Simulation summary

We ran DFT (LDA) on Ag₂PtZr (Cmcm) (keeping the ZrPtPd₂ lattice) and found that its DOS within ~0.2 eV of E_F is 0.814 states/eV per atom.
We ran PET-OMAD-S (machine-learned potential) on NiIn2 (Fm-3m) and found that its arithmetic mean of the Voigt and Reuss shear moduli is 38.62 GPa, its VRH Young's modulus is 100.8 GPa, its C11 is 145.8 GPa, its C12 is 56.75 GPa, its C44 is 35.11 GPa and its largest normal-mode wavenumber at the simulation cell's Brillouin-zone center is 201.3 cm-1.
When PdAu2 (C2/m) is calculated with hybrid DFT (HSE06) (remark: without LO-TO splitting), the highest phonon wavenumber at q = 0 (without LO–TO splitting) is 172 cm-1.
When PbSn₄GeSi₂ (Cm) (ε_biax = +3% in the (001) plane, all other strains zero) is calculated with hybrid DFT (HSE06), the calculated band gap is 0.00 eV.
We ran DFT-PBEsol on ordered Hf₀.₂₅Zr₀.₇₅ (Pmm2) and found that its average volume per atom is 22.3 A^3/atom.
When CsSnH (Ama2) (+2.25% shear strain between [010] and [100]) is calculated with DFT (LDA), the lowest ω_opt(Γ) (< 0 if imaginary) is 44.53 cm-1.
When AgSbTe (C2/c) is calculated with DFT (r2SCAN), the formation energy is -0.04 eV per atom.
When In4GaP5 (I-4) is calculated with hybrid DFT (HSE06), the lowest ω_opt(Γ) (< 0 if imaginary) is 81.78 cm-1.
When Ag₄AuCu (C2/m) is calculated with DFT (r2SCAN), the lowest ω_opt(Γ) (< 0 if imaginary) is 56.81 cm-1.
We ran SOGGA on PtAuAg2 (P-6m2) and found that its average volume per atom is 15.9 A^3/atom.
We ran WC on Ga₂AuLa₃ (P4/mmm) (-1.5% biaxial strain parallel to (001)) and found that its calculated band gap is 0.00 eV.
We ran DFT (r2SCAN) on ZnMg₂O₃ (P4/nmm) (+1.5% axial strain in the [100] direction) and found that its average volume per atom is 9.5 A^3/atom.
We ran hybrid DFT (HSE06) on InZr₃ (P6₃/mmc) (remark: without LO-TO splitting) and found that its highest phonon wavenumber at q = 0 (without LO–TO splitting) is 208 cm-1.
When MgZn3Se2STe (Cm) is calculated with DFT (r2SCAN) (remark: without LO-TO splitting), the highest phonon wavenumber at q = 0 (without LO–TO splitting) is 332 cm-1.
We ran r2SCANh on SnAg₂S₂Te (Cmc2₁) and found that its calculated band gap is 1.17 eV.
When HHgCl₃ (P1̄) (P = 3 GPa) is calculated with HSE06+D3 (remark: without LO-TO splitting), the highest phonon wavenumber at q = 0 (without LO–TO splitting) is 2658 cm-1.
When Zr3Te (Pm-3n) is calculated with PET-OMAD-S (machine-learned potential), the formation energy is -0.48 eV per atom.
We ran LDA (VWN) on ordered SrS₀.₅Te₀.₅ (P4/mmm) (keeping the Ba₂STe lattice) and found that its calculated minimum direct band gap is 2.095 eV.
When Nb₂Zr₂CN (P3m1) is calculated with DFT-PBEsol, the C33 is 330.0 GPa, the C44 is 37.80 GPa, the Voigt-Reuss-Hill Poisson ratio ν_VRH is 0.353, the isotropic aggregate V_P is 6.019 km/s, the transverse elastic wave velocity in the polycrystal is 2.866 km/s and the Debye characteristic temperature from elastic data is 390.5 K.
When ordered In₀.₅Al₀.₅Sb (R3m) (+1.6% strain along [112̄0], no Poisson relaxation) is calculated with DFT (r2SCAN) (remark: without LO-TO splitting), the highest phonon wavenumber at q = 0 (without LO–TO splitting) is 315 cm-1.
We ran hybrid DFT (HSE06) on Hg₂CdSe₂Te (Cmc2₁) and found that its calculated minimum direct band gap is 0.459 eV.
When KH₂N (P2₁/m) is calculated with SG4, the average volume per atom is 13.1 A^3/atom. Experimentally, it has a volume of 13.86 Å³/atom (diffraction).
We ran hybrid DFT (HSE06) on AlYB (Cmcm) (keeping the YAlC lattice) and found that its calculated band gap is 0.00 eV.
We ran SevenNet-0+D3(BJ) (machine-learned potential) on TiBaP₂O₈ (P3̄m1) and found that its arithmetic mean of the Voigt and Reuss shear moduli is 40.48 GPa, its VRH Young's modulus is 102.6 GPa, its C11 is 168.8 GPa, its C12 is 90.29 GPa, its C13 is 33.72 GPa and its C33 is 81.36 GPa.
We ran DFT (LDA) on KH (R3m) and found that its average volume per atom is 20.4 A^3/atom. Experiment gives KH (Fm-3m) a volume of 23.15 Å³/atom (diffraction).
When Mo₃V₃Si₂ (R32) is calculated with hybrid DFT (HSE06), the formation energy is -0.55 eV per atom.
When Hg₃PbTe₄ (P4̄3m) is calculated with DFT-PBEsol, the formation energy is -0.09 eV per atom.
We ran HISS on VMg₂CaO₄ (Cmmm) (remark: not the ground state) and found that its calculated band gap is 2.93 eV.
When Bi₂RbNaS₄ (C2) is calculated with TASK, the electron effective mass m* is 0.51 mₑ.
We ran PBEsol+SOC on Ga₂ScLa (Fm3̄m) and found that its DOS within ~0.2 eV of E_F is 0.539 states/eV per atom and its average Fermi velocity is 4.345 10⁵ m/s.
We ran DFT (r2SCAN) on ordered Sn₀.₂₅Ge₀.₇₅S₂ (C2) and found that its electron effective mass m* is 0.52 mₑ.
We ran r2SCAN+D3(BJ)-ATM on CuLuO₂ (P6₃/mmc) (-0.5% biaxial strain parallel to (101̄0)) and found that its lowest ω_opt(Γ) (< 0 if imaginary) is 25.98 cm-1, its mean electronic dielectric constant ε_∞ is 4.830 and its mean long-wavelength refractive index is 2.198.